Within r2SCAN ΔSCF on r2SCAN+rVV10 geometries, a surface Rh atom (bonded to 9 Rh, and to C of the adsorbate; 0.1 Å above the adsorbate-free surface's top heavy atom; one of 3 alike) beside reacted Co(CO)3(NO) (split into C2CoNO3 (on Rh) and CO (on Rh)) on bare Rh(111) (coverage 1.01 per nm²) (remark: its lab check passed, but had no case like this; other products may be lower) is found to have a Rh 3d5/2 BE (vs. EF, one-point calibration to experiment) of 306.91 eV, an EB(Rh 3d5/2) − EB(substrate Rh 3d5/2) of -0.31 eV, an initial-state contribution to the Rh 3d5/2 core-level shift relative to the substrate peak of -0.44 eV and a screening component of the substrate-referenced rhodium 3d5/2 binding-energy shift of 0.13 eV. initially bare cubic TaN(100), after adsorbing 1.3 Cl per nm² (0.77 nm² cell) was studied in r2SCAN+rVV10 (remark: the starting surface has a lower form), where its number of broken back bonds per cell equals 0.0. Within r2SCAN+rVV10, a free-standing (112) film of 10 cation layers cut from anatase (I41/amd) TiO2 (bare) (remark: not checked against measurements) is found to have a mean cation Bader charge QB in cation layer 1 from the surface, averaged over the upper and lower faces of 2.25 e, a mean cation Bader charge QB in cation layer 2 from the surface, averaged over the upper and lower faces of 2.36 e, a mean cation Bader charge QB in cation layer 3 from the surface, averaged over the upper and lower faces of 2.36 e, a mean cation Bader charge QB in cation layer 4 from the surface, averaged over the upper and lower faces of 2.36 e and a mean cation Bader charge QB in cation layer 5 from the surface, averaged over the upper and lower faces of 2.36 e. Within HSE06-D3(BJ)//r2SCAN+rVV10, the reaction Hf* + NbF5(g) → [1 Nb in Hf's place, with 1 F adsorbed]* + HfF4(g) at a top Hf atom (originally bonded to 6 O) on pristine monoclinic HfO₂(-111) (1.31 nm² slab cell) (remark: not checked against measurements) is found to have an energy of reaction for the conversion of -0.76 eV. Within rev-vdW-DF2, the band of the Si-O stretch of O bonded to Hf and Si (mixed with the Hf-O stretch of O bonded to Hf and Si; one mode per cell) at the reacting site after the step O-H* + HfBr4 → O-HfBr3* + HBr on (101) surface of α-cristobalite SiO₂ with 4.9 Q³ silanols/nm² (1.6 nm² per periodic cell) (remark: not checked against measurements; the product may have lower forms) is found to have an IIR per cell (E ⊥ surface) of 390 km/mol. Pd5TlSe [P4/mmm] (r2SCAN structure) was studied in r2SCAN + spin-orbit coupling, where its average carrier speed at the Fermi level equals 4.54 ×10⁵ m/s. Hf₀.₅Zr₀.₅O₂, polar orthorhombic Pca21 structure, O sublattice 3.12% vacant with no charge compensation (cell relaxed to zero stress, single Hf₁₆Zr₁₆O₆₂ SQS, all units switched together via the tetragonal structure) was studied in r2SCAN+rVV10 (remark: not checked against measurements), where its transition-state energy for polarization switching, relative to the initial polar state equals 64.3 meV per formula unit, its energy difference between the reversed and initial states at fixed dopant positions equals 0.8 meV per formula unit and its Ps = ΔP/2 along the c axis equals 55.9 μC/cm2. ZrSiTe [#129] was studied in r²SCAN (remark: without dispersion, so weakly bound layers or chains may lie too far apart), where its cell length a equals 3.685 Å and its cell parameter along the c axis equals 10.261 Å. In the lab, it shows a = 3.7, c = 9.51 Å.